First-principles data

Compound  Space group  Case  Method  Remark  Result  experimental value
ScGe2TaO6  Amm2  -  LAK  -  theoretical electronic band gap 3.46 eV  -
In2Ga4AlN7  Imm2  -  DFT (r2SCAN)  -  harmonic mean of the directional hole effective masses 0.453 m0  -
CsRb2BiF6  R3  -  CAM-B3LYP  -  cell volume per atom 23.4 Å³ per atom  -
SnSi3O8  Pmmm  -  DFT-LDA  -  K0 280 GPa  -
BaAgGe3  I4mm  -  HSE12  without LO-TO splitting  highest optical phonon frequency at Γ 210 1/cm  -
BaCu2O4  I4_1/a  -  DFT (PBEsol)  -  VRH shear modulus G 31.66 GPa; polycrystalline Young's modulus (Hill) 86.88 GPa; single-crystal elastic constant C11 141.3 GPa; single-crystal elastic constant C12 78.16 GPa; single-crystal elastic constant C13 90.69 GPa  -
Rb2CuAuC4  Pmmm  -  DFT (PBEsol)  -  transverse acoustic velocity vT in polycrystalline form 1.927 km s⁻¹; Debye temperature ΘD from the average sound velocity 218.3 K  -
HfAuZn  P-6m2  -  DFT (r2SCAN)  -  cell volume per atom 17.5 Å³ per atom  -
Ba2ZrPbO6  I4/m  -  PET-MAD-S 1.6 (machine-learned potential)  -  minimum optical phonon frequency ω_min at the Γ point (imaginary modes negative) -25.99 1/cm  -
BiVO4  I4_1/a  same cell size and shape as YVO4  DFT (PBEsol)  -  mean nearest-neighbor separation 1.817 Å; average nearest-neighbor distance at the 8-coordinate Bi site 2.363 Å  -
SrPdSb  P-6m2  +2% axial strain in the [1-100] direction  hybrid DFT (HSE06)  -  minimum optical phonon frequency ω_min at the Γ point (imaginary modes negative) 81.92 1/cm  -
InAlP2  P3m1  +3% biaxial strain in the (0001) plane, other dimensions held  DFT (PBEsol)  -  theoretical minimum vertical band gap 1.289 eV  In0.5Al0.5P (zincblende random alloy, F-43m): smallest direct gap = 2.6 eV (film, low-temperature optical absorption)
BaSb2O4  R-3m  -  HSE06+D3  -  density ρ 5.377 g/cm³; mean nearest-neighbor separation 2.109 Å; unit-cell parameter a 3.893 Å; lattice constant c 31.41 Å; average distance from the Sb site to the atoms in its nearest-neighbour shell 1.909 Å  -
W2RuPt  Cmmm  -  hybrid DFT (HSE06)  -  theoretical electronic band gap 0.00 eV  -
Al2SSe2  Cm  same cell size and shape as Ga2SSe2  hybrid DFT (HSE06)  -  theoretical electronic band gap 2.27 eV  -
niggliite (PtSn)  -  (11-20) biaxial strain, ε = +0.8%  WC  without LO-TO splitting  highest optical phonon frequency at Γ 185 1/cm  -
Ba2ZrTiN4  P4mm  -  DFT (PBEsol)  -  cell volume per atom 16.7 Å³ per atom  -
ZnGaNO  Pmc2_1  -  vdW-DF3-opt1  -  cell volume per atom 11.7 Å³ per atom  -
Mg2Sc2Zn  I4/mmm  -  PET-MAD-S 1.6 (machine-learned potential)  doubtful: it relaxed to a cell whose proportions differ from the given one's by over 8%  cell volume per atom 21.3 Å³ per atom  -
YHfPtPd  F-43m  -  vdW-DF2  -  cell volume per atom 21.2 Å³ per atom  -
TaNbPt2Pd8  C2/m  -  rev-vdW-DF2  -  DOS within ~0.4 eV of EF 0.670 states/eV per atom  -
Cd2Sn2As2BiSb  C2  at 1 GPa  DFT (r2SCAN)  doubtful: the gap is so narrow that the bands may be crossed or inverted  theoretical electronic band gap 0.05 eV  -
CoAg7  I4/mmm  same cell size and shape as CoPd7  DFT (r2SCAN)  -  net spin moment 0.23 μ_B/atom  -
YPtGe  P6_3mc  -  MACE-MPA-0 (machine-learned potential)  without LO-TO splitting  highest optical phonon frequency at Γ 205 1/cm  -